Calculated properties

Crystal; Space group; System; Functional; Remark; Calculated band gap [eV]; experiment
calcium peroxide(010) surface; C2/c, monoclinic; slab thickness = 3.5 Å; HISS; -; 5.41; -
Ti4PtZn(110) surface; P4/mmm, tetragonal; slab thickness = 8.8 Å; r²SCAN+SOC; -; 0.00; -
GdInS2; R-3m, rhombohedral; -; DFT-HSE06; -; 1.33; -
vanadium sesquioxide(001) surface; C2/m, monoclinic; slab thickness = 12.9 Å; HISS; doubtful; 1.29; bulk V2O3 (monoclinic, antiferromagnetic insulator, C2/c): band gap 0.75 eV (single crystal, optical conductivity)
Ag4In4Se3S5; P1, triclinic; -; DFT-PBEsol; -; 0.25; -
ZrNbCGe(11-20) surface; P-3m1, trigonal; slab thickness = 4.9 Å; DFT-PBEsol; -; 0.00; -
magnesium iodide; P3m1, trigonal; sheet, 1 layer thick; HSEsol; -; 4.56; -
Ba2SrS3(10-10) surface; P-3m1, trigonal; slab thickness = 7.6 Å; HSEsol; -; 3.04; -
Sc3AuIn2(101) surface; P4/mmm, tetragonal; slab thickness = 12.7 Å; vdW-DF3-opt1; -; 0.00; -
TaRu2Ge; -; (100) film, thickness t ≈ 8 Å (ordered-cell indices), Cu substitution at the outermost Ru sites; HSE12; -; 0.00; -
Cs3NaTe4(010) surface; Immm, orthorhombic; slab thickness = 6.5 Å; DFT-PBEsol; -; 1.03; -
Fe2Co3Ni3; P-1, triclinic; -; HISS; -; 0.00; -
ScSbO4; P2_1/c, monoclinic; -; DFT-HSE06; -; 4.02; -
Ag3Te2(001) surface; P-42_1m, tetragonal; slab thickness = 15.4 Å; DFT-HSE06; -; 0.00; -
Y2CN2O2(11-20) surface; P-3m1, trigonal; slab thickness = 5.5 Å; MVS; -; 3.56; -
Mo2SeTe3; Cm, monoclinic; sheet, 1 layer thick; r²SCAN+rVV10; -; 1.24; -